Calculations on a (11-20)-oriented wurtzite ZnSe surface in #186 (d_slab = 4.0 Å) with r2SCAN yield a calculated smallest direct gap of 3.245 eV. In the lab, bulk ZnSe (wurtzite, P63mc) shows a band gap of 2.8 eV (300 K, direct).
Calculations on t-ZrO2 with HSE06@PBE yield a calculated smallest direct gap of 6.212 eV. Experiment gives ZrO2 (tetragonal, P42/nmc) a smallest direct gap of 5.87 eV (film, nanostructure, 5 nm layers in Al2O3 nanolaminate, Al2O3 absorption subtracted, optical transmission and reflection).
Calculations on the (001) surface of ScAlO3 in C2/m (12.8 Å film) with LDA yield a calculated smallest direct gap of 3.936 eV.
Calculations on a (001)-oriented NbInO4 surface in #13 (d_slab = 10.4 Å) with PBE0@PBE yield a calculated smallest direct gap of 5.062 eV.
Calculations on Ge3Si in #156 with HSE06 yield a calculated smallest direct gap of 0.543 eV.
With LDA, we obtain for SnPbO2 in #129 a calculated smallest direct gap of 1.593 eV.
Calculations on LaNaO2 in #166 with HSE06@PBE yield a calculated smallest direct gap of 5.924 eV.
Calculations on a (11-20) film of AlGaAs2 (t_film ≈ 10 Å, surface ∥ parent {110}_cubic, outermost As → P) with PBE0@PBE yield a calculated smallest direct gap of 2.350 eV.
Calculations on the (11-20) surface of InGaAsSb in R3m (8.5 Å film) with PBE yield a calculated smallest direct gap of 0.901 eV.
With HSE06@PBE, we obtain for the (100) surface of In2AlAs3 in I-4m2 (6.3 Å film) a calculated smallest direct gap of 1.358 eV.
With PBEsol0, we obtain for a (0001)-oriented hexagonal La2O3 surface in #164 (d_slab = 18.6 Å) a calculated smallest direct gap of 6.226 eV. In the lab, La2O3 (C-form, Ia-3) shows an optical gap of 5.6 eV (film, onset of strong absorption, UV absorption edge).
With PBE, we obtain for a (001)-oriented theta-Al2O3 surface (d_slab = 10.9 Å) a calculated smallest direct gap of 2.750 eV. Experiment gives bulk Al2O3 (sapphire, R-3c) a band gap of 9.25 eV.
Calculations on a sheet of BiSb5Te9 in #8 (1-layer slab) with r2SCAN+D3(BJ) yield a calculated smallest direct gap of 1.038 eV.
Calculations on a (10-10)-oriented MgCsCl3 surface in #194 (d_slab = 18.7 Å) with PBE0@PBE yield a calculated smallest direct gap of 7.192 eV. In the lab, bulk MgCsCl3 (P63/mmc) shows a band gap of 8.5 eV.
With HSEsol, we obtain for a (110)-oriented rocksalt BaTe surface (d_slab = 9.8 Å) a calculated smallest direct gap of 2.423 eV.
With HSE06@PBE, we obtain for a (010)-oriented AlBN2 surface in #8 (d_slab = 6.7 Å) a calculated smallest direct gap of 3.357 eV.